Computed values

r²SCAN predicts that monoclinic Ti4Si3Ge in P2/m, No. 10 (uniaxially strained by +1.5% along [100]) has a theoretical E_gap of 0.00 eV.

SevenNet-l3i5 (machine-learned potential) predicts that tetragonal Sr2ZrRuO6 in P4/mmm, No. 123 has a minimum optical phonon frequency ω_min at the Γ point (imaginary modes negative) of -133.6 cm⁻¹.

PBE predicts that orthorhombic CuZnS2 in Pmc2_1, No. 26 (uniaxially strained by -2.25% along [100]) has an a of 3.643 angstrom, a b lattice parameter of 6.582 angstrom, a cell parameter along the c axis of 6.290 angstrom, a crystallographic density D_x of 4.251 g/cm^3, a mean nearest-neighbour distance of 2.286 angstrom and a minimum first-shell distance around S of 2.272 angstrom.

PBE gives mohite (Cu2SnS3) an a of 6.710 angstrom, a b lattice parameter of 11.62 angstrom, a cell parameter along the c axis of 6.741 angstrom, a crystallographic density D_x of 4.590 g/cm^3, a mean nearest-neighbour distance of 2.337 angstrom and a β (conventional cell) of 109.7 °. When it is measured, a = 6.66, b = 11.54, c = 6.66 Å (powder, XRD, on the paper's own axes) and the density is 4.708 g/cm³ (monoclinic, X-ray density).

HSE06@PBE predicts that monoclinic CdHgZnSe3 in Cm, No. 8 has a theoretical E_gap of 0.95 eV.

HSEsol gives α-CuInSe2 a theoretical smallest direct gap of 0.544 eV. In the lab, it shows a band gap of 1.05 eV (chalcopyrite).

MACE-MPA-0+D3(BJ) (machine-learned potential) predicts that orthorhombic Mo3WS8 in Imm2, No. 44 (uniaxially strained by -0.75% along [001]) has a V/N of 17.8 Å³ per atom.

PBE predicts that tetragonal CoCu2 in I4/mmm, No. 139 has a V/N of 11.6 Å³ per atom.

LDA (VWN) predicts that cubic ScHfCo2 in Pm-3m, No. 221 (remark: doubtful) has a magnetic moment per atom of 0.00 μB/atom.

r2SCAN+rVV10 gives Al3As2Sb in P3m1 (+1.5% biaxial strain in the (10-10) plane) a V/N of 25.3 Å³ per atom.

rSCAN predicts that rhombohedral MgSiN2 in R3m, No. 160 (+3% biaxial strain parallel to (0001)) has a V/N of 11.3 Å³ per atom.

TPSS gives orthorhombic LaFeO3 in Imma, No. 74 a magnetic moment per atom of 0.60 μB/atom. In the lab, LaFeO3 (orthorhombic perovskite, Pnma) shows a saturation moment per atom of 0.0088 μB (single crystal, in a saturating field, weak ferromagnetic moment of canted antiferromagnet).

EAM (force field) predicts that trigonal Pt2Al3 in P-3m1, No. 164 has a minimum optical phonon frequency ω_min at the Γ point (imaginary modes negative) of 74.82 cm⁻¹.

MACE-MPA-0 (machine-learned potential) predicts that orthorhombic In3As2Sb in Imm2, No. 44 has an elastic Debye temperature θ_D of 191.8 K.

PBEsol gives Ni3In in Pm-3m a magnetic moment per atom of 0.16 μB/atom.

PBEsol predicts that wurtzite GaP in P63mc (+0.8% uniaxial strain along [11-20]) (remark: without LO-TO splitting) has a maximum zone-center phonon frequency (no LO-TO splitting) of 365 cm⁻¹. Experimentally, unstrained GaP (zinc blende, F-43m) has a highest zone-centre phonon of 367.3 cm⁻¹ (300 K, Raman scattering).

r²SCAN gives kutnahorite (CaMnC2O6) an electron band mass of 1.54 m0.

PBEsol predicts that rhombohedral In2GaAlO6 in R3, No. 146 (uniaxially strained by -1.5% along [11-20]) has a mean ε_trans of 0.505 %.

PET-MAD-S 1.6 (machine-learned potential) gives ScInN2 in P4/mmm a V/N of 12.0 Å³ per atom.

SevenNet-l3i5 (machine-learned potential) gives FeNi2 in I4/mmm a modulus of rigidity (Hill average) of 61.31 GPa, a Young's modulus (Voigt–Reuss–Hill average) of 168.4 GPa, a second-order elastic constant C11 of 278.0 GPa, a second-order elastic constant C12 of 154.6 GPa, a second-order elastic constant C13 of 223.6 GPa and a second-order elastic constant C33 of 294.8 GPa.

WC gives a 2D sheet of Bi2Se2Te (biaxially strained in plane by +0.8%) a theoretical E_gap of 1.06 eV.

r²SCAN predicts that NiCrO4 in Cmcm (-0.5% uniaxial strain along [100]) has a theoretical E_gap of 1.17 eV.

PBE predicts that tetragonal Nd2NiO4 in I4/mmm, No. 139 (P = 6 GPa) (remark: not the ground state) has a magnetic moment per atom of 0.98 μB/atom.

LDA predicts that trigonal PtTe2 in P-3m1, No. 164 (P = 3 GPa) has a D(E) averaged from about 0.2 eV below to about 0.2 eV above E_F of 0.410 states/eV per atom.